Task: estimate the DFT (LDA) result for NbMoRhAl5 (Pmm2).
Answer: calculated E_g 0.00 eV

Q: What does DFT-HSE06 give for Ba₄SeS₂Te (Pmmm, No. 47)?
A: The calculated E_g is 2.64 eV.

Task: estimate the evGW@r2SCAN result for CdZnTe2 (Pmm2) (-2% biaxial strain in the (001) plane).
Answer: calculated E_g 2.01 eV

Task: estimate the PBEsol+DMFT result for CoTa₂P (Amm2, No. 38).
Answer: calculated E_g 0.00 eV

Task: estimate the RS-DDH result for RbLiCl2 (P4/nmm).
Answer: calculated E_g 7.99 eV

Task: estimate the HISS result for CuRbCs₄O₂Te (P4/mmm, No. 123) (+2.25% shear strain between [110] and [001]).
Answer: calculated E_g 2.45 eV

Q: What does r2SCAN-L give for molybdenum diphosphide (Cmc2₁, No. 36)?
A: The calculated E_g is 0.00 eV.
Measurements on it find a band gap of 0 eV (orthorhombic Cmc21, metallic, no gap).

Task: estimate the DFT-HSE06 result for SbGaO₂S (P4mm, No. 99).
Answer: calculated E_g 1.80 eV

Task: estimate the HSEsol result for B3AlAsSb3 (R3m) (on the lattice of B3AlPSb3).
Answer: calculated E_g 0.00 eV

Q: What does DFT-HSE06 give for ordered Mg₀.₅Zn₁.₅Ni (P6/mmm, No. 191)?
A: The calculated E_g is 0.00 eV.

Task: estimate the DD-r2SCANH result for HfSn₂S₃Se₃ (P3m1, No. 156).
Answer: calculated E_g 1.63 eV

Task: estimate the B3LYP result for Al₃InAs₃Sb (P3m1, No. 156).
Answer: calculated E_g 1.46 eV

Task: estimate the HSE06+D3(BJ) result for Al₂MgSe₄ (I4̄2m, No. 121).
Answer: calculated E_g 3.17 eV

Q: What does DD-PBE0 give for GaIn₂Na₃O₆ (P3̄1m, No. 162) (+1% uniaxial strain along [0001])?
A: The calculated E_g is 4.79 eV.

Task: estimate the r2SCAN+D3(BJ) result for Cu₂ThK₂S₄ (C2/m, No. 12) (at 4.5 GPa).
Answer: calculated E_g 1.09 eV
In the lab, Cu2ThK2S4 (C2/m) at ambient pressure shows an optical gap of 2.17 eV (at an unstated temperature, by optical spectroscopy).

Task: estimate the evGW0@r2SCAN result for indium disilicate (C2/m, No. 12) (-0.8% uniaxial strain along [010]) (remark: doubtful: the step to a band edge, which was taken from another method's bands, may not hold here).
Answer: calculated E_g 5.69 eV

Task: estimate the PBEsol+D3(BJ) result for In₃Tl₂P₃S₃ (Pm, No. 6).
Answer: calculated E_g 0.24 eV

Q: What does TM give for InZnPdBa (R3m, No. 160)?
A: The calculated E_g is 0.00 eV.

Q: What does HSEsol give for GaPd₂Sc (P6₃/mmc, No. 194)?
A: The calculated E_g is 0.00 eV.

Q: What does HISS give for BSeCl (Amm2, No. 38) (-1% uniaxial strain along [010])?
A: The calculated E_g is 3.31 eV.

Q: What does DFT-HSE06 give for Au₂BaO₄ (I4₁/a, No. 88) (+2.4% uniaxial strain along [001])?
A: The calculated E_g is 2.95 eV.

Q: What does DD-r2SCANH give for AlO (Imm2)?
A: The calculated E_g is 3.87 eV.

Task: estimate the rev-vdW-DF2 result for PtV₂ (Fmmm, No. 69).
Answer: calculated E_g 0.00 eV

Q: What does TASK give for Rb2K2SeS (Pmn21) (+1% biaxial strain in the (010) plane)?
A: The calculated E_g is 4.91 eV.

Task: estimate the DFT-PBEsol result for Cu₃Rh (Pmmm, No. 47).
Answer: calculated E_g 0.00 eV

Q: What does PBEsol+SOC give for ZnNiBaF₆ (P312, No. 149)?
A: The calculated E_g is 1.62 eV.

Task: estimate the HSE06+D3 result for hydrogen (Pa3̄, No. 205) (at 4 GPa) (remark: doubtful: two programs disagree under rVV10).
Answer: calculated E_g 9.77 eV
In the lab, H2 (P63/mmc) at ambient pressure shows a band gap of 14.5 eV (vacuum-ultraviolet absorption).

Task: estimate the revTPSS result for LiMgN (P4₂/mmc, No. 131).
Answer: calculated E_g 0.73 eV
In experiments on LiMgN (alloy, Fm-3m), the band gap is 3.3 eV.

Q: What does PBEsol+DMFT give for NiRu (R3̄m, No. 166)?
A: The calculated E_g is 0.00 eV.

Task: estimate the DFT-r2SCAN result for SnZn₂CuSr (Imm2, No. 44) (on the lattice of SrAuZn2Sn).
Answer: calculated E_g 0.00 eV

Q: What does HISS give for BaLi₂SiS₄ (I4̄2m, No. 121) (on the lattice of Li2RaSiS4)?
A: The calculated E_g is 4.17 eV.

Q: What does OFR2 give for ScNaS₂ (P3̄m1, No. 164)?
A: The calculated E_g is 1.78 eV.